RbCdYF6 (space group P312) was studied in hybrid DFT (HSE06), where its calculated energy band gap equals 7.21 eV.
Within PET-OMat-S (machine-learned potential), rock-salt BaSe (space group Fm-3m) is found to have a cell volume per atom of 37.4 Å³ per atom. As measured, it has a volume of 35.94 Å³/atom (diffraction).
Cs2AuI (space group R3m) was studied in DFT-PBEsol, where its θD from the mean sound velocity equals 82.80 K.
Within DFT (r2SCAN), Ti4RuAlC2 (space group P-6m2) is found to have a cell volume per atom of 13.2 Å³ per atom.